DFT results

NaSbSeTe, sheet, +2.4% uniaxial strain along a shortest lattice vector by HSEsol => CBM depth below vacuum 4.6 eV
Rb3KCr2F12 (P-4m2) by PBE+U => length of lattice vector a 6.181 Å, unit-cell edge length c 8.491 Å
Nb₆CP₅ (P2/m) by LDA => D(E) averaged from about 0.4 eV below to about 0.4 eV above E_F 0.583 states/eV per atom
Fe₇Co (P2/m), (100) biaxial strain, ε = +0.8% by PBE => atomic volume 12 Å³/atom
WMoSeTe₃ (P3m1), (0001)-plane biaxial strain: -2.4%, cell clamped out of plane by PBEsol => calculated minimum vertical band gap 0.953 eV
CuCrTiTe₄ (Ima2) by MACE-MPA-0 (machine-learned potential) (remark: doubtful) => frequency of the lowest Γ-point optical mode (negative values denote imaginary frequencies) 25.66 cm-1
Pb₆HgZnSe₈ (P2/m), (001) biaxial strain, ε = -2.4% by GFN1-xTB (tight binding) (remark: doubtful: it relaxed to a cell whose proportions differ from the given one's by over 8%) => strain energy per atom 7.999 meV atom⁻¹, mean in-plane stress (negative in compression) -2.132 GPa
rock-salt GeS (Fm-3m) by PBE => atomic volume 20 Å³/atom; vs expt.: GeS (Pnma): volume = 20.48 Å³/atom (diffraction)
cubic CsPbBr₃ (Pm3̄m) by GW (G₀W₀@PBE) => calculated energy gap 2.7 eV
CuSbC₂O₆ (R3̄) by PBEsol => length of lattice vector a 4.884 Å, unit-cell edge length c 16.05 Å, mass per unit volume 4.588 g cm⁻³, average nearest-neighbour interatomic distance 1.491 Å, shortest Sb–neighbor distance in the first coordination shell 2.324 Å, longest Sb bond length in the first coordination shell 2.324 Å
CsRbAgInF₆ (F4̄3m) by PBE => calculated energy gap 1.9 eV
Bi₂In₄SeTe₈ (Cm) by PBE+D3(BJ) => E_form -0.3 eV atom⁻¹